Within QSGW with the vertex, rhombohedral perovskite cesium germanium chloride (r2SCAN+rVV10 optimized structure) is found to have a calculated band gap of 3.64 eV.
beta-silver molybdate (single point on the r2SCAN geometry) was studied in CAM-B3LYP, where its calculated band gap equals 6.77 eV. When it is measured, the optical gap is 3.38 eV (the highest of five samples, the lowest being 3.30 eV, at an unstated temperature, by diffuse reflectance, on a powder).
Within revPBE, strontium aluminum niobate (Sr2AlNbO6) (Fm-3m) is found to have a calculated band gap of 3.02 eV.
bixbyite yttrium oxide was studied in HSE06 hybrid DFT, where its calculated band gap equals 5.69 eV. Experimentally, Y2O3 (Ia-3) has an optical gap of 5.61 eV (polycrystal, Tauc analysis of the UV absorption edge).
K2EuSiSe5 (P2_1/c) was studied in HSE06 hybrid DFT, where its calculated band gap equals 2.23 eV. Measurements on it find a band gap of 2.0 eV (monoclinic).
chromium(III) oxychloride (CrOCl) (Pmmn) (cell and atomic positions from r²SCAN+U+rVV10) was studied in G₀W₀@r2SCAN with spin-orbit coupling, where its calculated band gap equals 3.08 eV. When it is measured, the band gap is 3.2 eV.
sulvanite copper niobium sulfide (P-43m) (single point on the r2SCAN geometry) was studied in mBJ, where its calculated band gap equals 1.79 eV.
full-Heusler Ru2TiGe was studied in BLYP, where its calculated band gap equals 0.00 eV.
Within HSE06 hybrid DFT, cesium silver bismuth bromide (Cs2AgBiBr6) (Fm-3m) is found to have a calculated band gap of 2.22 eV. Experimentally, it has a band gap of 2.19 eV (double perovskite).
Within G₀W₀@PBE, orthorhombic zinc monoantimonide (Pbca) (single point on the r2SCAN geometry) is found to have a calculated band gap of 0.43 eV. In experiments on it, the band gap is 0.56 eV.
Within B3LYP, lithium hydride (LiH) (Fm-3m) (single point on the r2SCAN geometry) is found to have a calculated band gap of 4.75 eV.
Within GGA-PBEsol, anti-ReO3 copper nitride is found to have a calculated band gap of 0.00 eV. In the lab, it shows a band gap of 1.75 eV.